Computed values

W2RuPt (space group #139) by DFT-LDA => volume per atom 14.5 Å³ per atom
CoPtGe2Si2 (space group #166) by r2SCAN meta-GGA => ρ 8.302 g cm⁻³, mean nearest-neighbour distance 2.371 angstrom, length of lattice vector a 3.929 angstrom, c 20.44 angstrom, mean bond length between the Pt site and its 8 nearest neighbours 2.564 angstrom
MgZnSe2 (space group I-42d) by GGA-PBEsol => lowest zone-center optical phonon frequency (negative if imaginary) 69.15 cm⁻¹, average high-frequency dielectric constant 5.863, orientationally averaged refractive index in the long-wavelength limit 2.421
Ge3SiO8 (space group R-3) by GGA-PBEsol => calculated minimum vertical band gap 1.696 eV
Zn2Sn2Sb3P (space group #5) by PET-OMAD-S (machine-learned potential) => volume per atom 28.5 Å³ per atom
fcc Sn by LAK (remark: doubtful) => density of states N(E) averaged over approximately E_F ± 0.4 eV 0.472 states/eV per atom
AgNO3 (space group #167) by DD-RSH-CAM => calculated bandgap energy 6.34 eV
Ti2IrNi3 (space group #166) by r2SCAN meta-GGA => density of states N(E) averaged over approximately E_F ± 0.2 eV 1.112 states/eV per atom, directionally averaged resistivity–mean free path product 11.82 10⁻¹⁶ Ω m², ρλ figure of merit for basal-plane transport 12.67 10⁻¹⁶ Ω m², ρλ product along [001] 10.41 10⁻¹⁶ Ω m²
Sc3SeS2 (space group #71) by DFT-LDA => density of states N(E) averaged over approximately E_F ± 0.2 eV 0.497 states/eV per atom
SnSi6C (space group #111), under biaxial strain of -2.4% in the (001) plane by SCAN+rVV10 => E_strain 13.04 meV atom⁻¹, average in-plane stress (σ_xx + σ_yy)/2 (tensile > 0) -4.795 GPa
ScHfTi2O4 (space group P2/m), on the lattice of ScHfTi2N4 by MS0 => density of states N(E) averaged over approximately E_F ± 0.2 eV 0.471 states/eV per atom
CaWSe4 (space group #88) by optB88-vdW => electron effective mass 0.78 mₑ
Au3TaSe4 (space group P-43m) by r2SCAN meta-GGA (remark: without LO-TO splitting) => highest phonon wavenumber at q = 0 (without LO–TO splitting) 236 cm⁻¹
VAu4 (space group #139) by r2SCAN-L => volume per atom 17.1 Å³ per atom
chalcopyrite CuInSe2 by PBEsol+D3 => heat of formation -0.36 eV atom⁻¹; vs lab value: formation enthalpy -200 kJ/mol
La2Ni2GeSi (space group #187) by DFT-LDA => density of states N(E) averaged over approximately E_F ± 0.2 eV 0.899 states/eV per atom, G_VRH 30.26 GPa, Hill Young's modulus E_H 82.78 GPa, c11 152.3 GPa, c12 110.0 GPa, c13 69.43 GPa
Pb3Ge2Si (space group #156) by PBEsol+D3(BJ) => volume per atom 30.4 Å³ per atom
2H-AgAlO2 by PET-OMat-S (machine-learned potential) => volume per atom 11.4 Å³ per atom; vs lab value: volume 11.09 Å³/atom (diffraction)
W2SO5 (space group #99) by PET-MAD-S 1.6 (machine-learned potential) (remark: doubtful: the cell and its end members may not have kept one structure) => WO3–WS3 mixing energy (P4/nmm endmembers as reference) -4.769 meV atom⁻¹
NbNi3Al4 (space group #6) by HSE06 hybrid DFT => volume per atom 13.4 Å³ per atom
ZrAuGa (space group C2/m) by GGA-PBEsol => speed of sound (longitudinal, polycrystalline) 4.430 km s⁻¹, isotropic aggregate V_S 2.243 km s⁻¹, Debye temperature Θ_D from the average sound velocity 286.4 K
Ti2W3 (space group #166), under biaxial strain of +2% in the (0001) plane by EAM (force field) => E_strain 16.42 meV atom⁻¹, average in-plane stress (σ_xx + σ_yy)/2 (tensile > 0) 7.719 GPa
Li2MgZnAs2 (space group #115) by HSE06 hybrid DFT => volume per atom 18.5 Å³ per atom
Y2SnSe4 (space group C2/m) by DFT-LDA => lowest zone-center optical phonon frequency (negative if imaginary) 53.85 cm⁻¹